DFT results

Task: estimate the DFT-PBEsol result for an isolated sheet of TaWMoS₆ (remark: without LO-TO splitting).
Answer: highest zone-center phonon frequency 424 cm-1

Q: What does DFT-PBEsol give for cubic cadmium indium sulfide (remark: doubtful)?
A: The static dielectric constant is 13.4.
When it is measured, the static permittivity is 17.

Task: estimate the DFT-PBEsol result for a sheet of Sb4Se5S.
Answer: lattice constant a 3.913 Å, lattice constant b 14.10 Å, mean distance to the nearest neighbour 2.609 Å, height between the outermost atoms 6.863 Å, shortest distance from Se to its first shell of neighbours 2.616 Å and longest distance from Se to its first shell of neighbours 3.150 Å

Q: What does TPSS give for CuSn2 (I4/mmm)?
A: The density of states within about 0.2 eV of the Fermi level is 0.388 states/eV per atom and the mean Fermi velocity is 9.980 10⁵ m/s.

Task: estimate the PET-MAD-S 1.6 (machine-learned potential) result for HgS (P63mc) (+1.5% biaxial strain in the (0001) plane).
Answer: volume 26.6 Å³/atom
In the lab, unstrained HgS (F-43m) shows a volume of 25.05 Å³/atom (diffraction).

Q: What does PBE+U give for EuCo6Sn6 (P6/mmm)?
A: The volume is 16.9 Å³/atom.

Task: estimate the MACE-MPA-0 (machine-learned potential) result for PbMgO₂ (P4/nmm, #129) (remark: doubtful: it relaxed to a cell whose proportions differ from the given one's by over 8%).
Answer: bulk modulus 24 GPa

Task: estimate the DFT (r2SCAN) result for zinc thiochromite (ZnCr₂S₄) (Fd3̄m, #227) (fixed CdCr₂S₄ cell).
Answer: hole mass (harmonic mean over directions) 4.216 m_e and largest spin moment on one atom 2.858 μB

Task: estimate the rev-vdW-DF2 result for InSbSeTe2 (R3m).
Answer: formation energy -0.25 eV/atom

Task: estimate the PW91 result for V₆AuSi (Pm3̄, #200).
Answer: computed band gap 0.00 eV

Task: estimate the DFT-PBEsol result for PbCdS2 (R-3m).
Answer: density 7.058 g/cm³, mean distance to the nearest neighbour 2.780 Å, lattice constant a 4.000 Å, lattice constant c 19.55 Å and mean distance from the Cd site to its 6 nearest neighbours 2.730 Å

Task: estimate the mBJ result for ZrTiO4 (P-4m2) (remark: doubtful).
Answer: hole mass (harmonic mean over directions) 1.512 m_e

Task: estimate the DFT-PBE result for Heusler Co₂MnGe.
Answer: volume 11.8 Å³/atom

Q: What does DFT-PBEsol give for yttrium orthoaluminate (YAlO₃) (R3̄c, #167)?
A: The mean electron effective mass is 1.02 m_e.

Q: What does DFT-PBEsol give for Pb2HfSnO6 (I4/m) (-0.8% biaxial strain in the (100) plane)?
A: The lattice constant c is 8.188 Å, the density is 9.989 g/cm³, the mean distance to the nearest neighbour is 2.167 Å, the shortest distance from Pb to its first shell of neighbours is 2.621 Å, the longest distance from Pb to its first shell of neighbours is 3.164 Å and the strain normal to the (100) plane is 0.731 %.

Task: estimate the HSEsol result for lanthanum gallate (LaGaO₃) (Imma, #74) (biaxial ε∥ = +1.5%, (010) plane).
Answer: computed smallest direct gap 5.161 eV
When unstrained LaGaO3 (orthorhombic perovskite, Pnma) is measured, the band gap is 4.4 eV.